Computed values

FeB-type HfSi (Pnma), (100) surface, 13.7 Å film | r2SCAN+rVV10 | work function 2.76 eV
GeSiO4 (P21), (100)-oriented surface, 8.8-Å-thick slab | HSE06@PBE | calculated smallest direct gap 6.030 eV
tungsten aluminum nitride (W2AlN) (P63/mmc) | DFT-PBE | volume 13.0 Å³ per atom
B2 AlIr (Pm-3m), neutral Al_Ir center, 32-atom simulation cell | DFT (r2SCAN) (remark: doubtful) | density of states within about 0.4 eV of the Fermi level 0.225 states/eV per atom
BaSrCuO2Br (R3m), (11-20)-oriented surface, 4.1-Å-thick slab | DFT-PBE | surface energy 0.46 J/m²
In2GaP2Sb (P3m1), (11-20)-oriented surface, 4.3-Å-thick slab | DFT-PBE | surface energy 0.29 J/m²
NbRu2Al (Fm-3m), (110) surface, 8.6 Å film | DFT (LDA) | mean distance to the nearest neighbour 2.564 Å | distance between the film's outermost nuclei 6.677 Å | shortest distance between two atoms 2.504 Å
SiO2 (I-4), neutral V_Si center, 36-atom simulation cell | HSE06@PBE | calculated widest gap near the Fermi level 6.130 eV | calculated gap between filled and empty levels 6.130 eV; vs experiment: undoped SiO2 (quartz, P3121): band gap 9.0 eV (approximate)
yttrium niobium oxide (YNbO4) (P21), (100)-oriented surface, 5.1-Å-thick slab | DFT-PBE | calculated band gap 2.78 eV; vs experiment: bulk YNbO4 (C2/c): optical gap 4.3 eV (luminescence excitation spectrum)
hafnium zirconium oxide (HfZrO4) (Pc), (010)-oriented surface, 10.1-Å-thick slab | HSE06@PBE | calculated band gap 5.24 eV
tantalum niobium vanadium oxide (TaNbV2O10) (P4), Cl_O center (site 4 of 4), substitution level 1/20 | DFT-PBEsol (remark: doubtful: the moment doesn't fit the electron count, so bands are partly filled on this k-mesh) | calculated widest gap near the Fermi level 1.687 eV | calculated gap between filled and empty levels 0.000 eV
chalcopyrite CuInS2 (I-42d) | MACE-MPA-0 (machine-learned potential) | formation energy -0.49 eV per atom; vs experiment: formation enthalpy -221.7 kJ/mol